Simulation summary

Calculations on MgSnS2 (P4mm) with MS2 (remark: doubtful: it includes the strain energy of another functional's geometry) yield a ΔH_f of -0.7 eV per atom.

Calculations on alpha-Ti with PBEsol yield a DOS within ~0.2 eV of E_F of 1.065 states/eV per atom and an average v_F of 2.757 10⁵ m/s.

Calculations on In5N2As3 (C2) (-1% biaxial strain in the (001) plane) with PET-MAD-S 1.6 (machine-learned potential) yield an atomic volume of 22 A^3/atom.

Calculations on Ni2MoIrSi4 (Pm) with PBEsol yield a DOS within ~0.2 eV of E_F of 0.298 states/eV per atom.

Calculations on rock-salt AgCl (Fm-3m) (-1% biaxial strain in the (111) plane) with PBE (remark: without LO-TO splitting) yield a highest-frequency Γ mode without LO–TO splitting of 100 cm⁻¹. In experiments on unstrained AgCl (Fm-3m), the highest zone-centre phonon is 105 cm⁻¹ (290 K, far-infrared reflection).

With PBE, we obtain for VTiTa2C4 (C2/m) (-2% uniaxial strain along [010]) a DOS within ~0.2 eV of E_F of 0.395 states/eV per atom.

Calculations on IrNbGe (Pnma) (-0.75% biaxial strain in the (001) plane) with PBE yield a length of lattice vector a of 6.453 angstrom, a lattice parameter b of 3.893 angstrom, a cell parameter along the c axis of 7.507 angstrom, a mass density of 12.60 g/cm^3, an average nearest-neighbour interatomic distance of 2.551 angstrom and a shortest Ge–neighbor distance in the first coordination shell of 2.470 angstrom. Measurements on IrNbGe (Pnma) find a = 6.455, b = 3.892, c = 7.411 Å (diffraction, on the paper's own axes).

Calculations on wurtzite CdTe (P63mc) (+0.5% uniaxial strain along [1-100]) with PBEsol yield a lowest zone-center optical phonon frequency (negative if imaginary) of 27.49 cm⁻¹.

Calculations on a freestanding sheet of GeBi2Te4 with PW91 yield an ionization potential of 5.2 eV.

With LDA, we obtain for Sn2GeSi (P3m1) an atomic volume of 27 A^3/atom.

Calculations on In2Mn3Re3C2 (Pmmm) with PBEsol (remark: not the ground state) yield a DOS within ~0.2 eV of E_F of 0.828 states/eV per atom, a spin polarization near the Fermi level of 0.37 %, a maximum atom-resolved spin moment of 2.293 Bohr magnetons and a relative energy vs. P4mm ordering of -23.87 meV atom⁻¹.

Calculations on rutile WO2 (P42/mnm) with r2SCAN yield a DOS within ~0.2 eV of E_F of 0.296 states/eV per atom.

Calculations on cubic TaNaO3 (Pm-3m) (at 16 GPa) with PBE (remark: doubtful) yield a harmonic mean of the directional hole effective masses of 1.480 m₀.

Calculations on TaW (Cmmm) with LDA (remark: without LO-TO splitting) yield a highest-frequency Γ mode without LO–TO splitting of 208 cm⁻¹.

With PET-OMat-S+D3(BJ) (machine-learned potential), we obtain for SnGeSe4 (I-4) (+0.75% biaxial strain in the (001) plane) (remark: doubtful: it relaxed to a cell whose proportions differ from the given one's by over 8%) an atomic volume of 28 A^3/atom.

With PBE, we obtain for Sr2HfTiO6 (Fm-3m) (-2.4% uniaxial strain along [001]) an atomic volume of 13 A^3/atom.

With PBEsol, we obtain for L12 Pt3Sc a DOS within ~0.4 eV of E_F of 0.607 states/eV per atom.

Calculations on PbSi5C6 (P3m1) with PET-OMat-S (machine-learned potential) yield a Voigt–Reuss–Hill shear modulus of 134.5 GPa, an E_VRH of 320.3 GPa, an elastic stiffness coefficient c11 of 368.9 GPa, an elastic stiffness coefficient c12 of 77.46 GPa, an elastic stiffness coefficient c13 of 57.46 GPa and an elastic stiffness coefficient c33 of 433.5 GPa.

With PBE, we obtain for Ga2S2Se (P-3m1) (at 2 GPa) a calculated band gap of 0.0 eV.

Calculations on a freestanding sheet of NbTaSe2S2I4 (+1.5% uniaxial strain in its plane, at right angles to a shortest lattice vector) with LDA yield an ionization potential of 5.3 eV.

Calculations on Al2Nb5C3 (R-3m) with PBE yield an atomic volume of 14 A^3/atom.

With PBEsol, we obtain for HfTiCN (Cm) (+1.5% uniaxial strain along [010]) a length of lattice vector a of 13.63 angstrom, a lattice parameter b of 3.163 angstrom, a cell parameter along the c axis of 6.201 angstrom, a mass density of 9.659 g/cm^3, an average nearest-neighbour interatomic distance of 2.170 angstrom and a shortest Ti–neighbor distance in the first coordination shell of 2.119 angstrom.

With rev-vdW-DF2, we obtain for Sn5Ge3O8 (Cm) (remark: doubtful: the cell's symmetry or starting geometry may have kept it from a lower structure) a length of lattice vector a of 4.951 angstrom, a lattice parameter b of 4.633 angstrom, a cell parameter along the c axis of 23.33 angstrom, a mass density of 5.831 g/cm^3, an average nearest-neighbour interatomic distance of 2.039 angstrom and a conventional-cell β of 90.63 °.

With PBE, we obtain for a freestanding sheet of SbVTe4 (+3% uniaxial strain in its plane, at right angles to a shortest lattice vector, other dimensions held) a work function of 5.1 eV.

With r2SCAN, we obtain for Zr3HfSe8 (P-43m) an atomic volume of 24 A^3/atom.

With LDA, we obtain for GeSi2N4 (Pm) (-2% uniaxial strain along [010]) a first-shell Si bond distance (max.) of 1.765 angstrom and an average transverse strain of 0.415 %.

Calculations on CoFeB (Amm2) (-3% uniaxial strain along [100]) with PBE yield an atomic volume of 9 A^3/atom.

With LDA, we obtain for NbCrSe4 (Cmmm) a ΔH_f of -0.5 eV per atom.

With PET-OMat-S (machine-learned potential), we obtain for Si7Ge4Sn3 (Cm) (remark: without LO-TO splitting) a highest-frequency Γ mode without LO–TO splitting of 459 cm⁻¹.

With PBE, we obtain for InAl3N4 (P3m1) (at 2 GPa) a direction-averaged optical dielectric constant of 5.272.

With PBE+D3(BJ), we obtain for B1 BaTe (-4.5% uniaxial strain along [111], other dimensions held) a strain energy E_s of 12.90 meV atom⁻¹ and a stress along the uniaxial loading direction (positive for tension) of -2.108 GPa.

With rev-vdW-DF2, we obtain for alpha-MoTe2 (-2% biaxial strain in the (0001) plane) a calculated smallest direct gap of 1.089 eV. When unstrained MoTe2 (P63/mmc) is measured, the smallest direct gap is 1.06 eV (spectroscopic ellipsometry).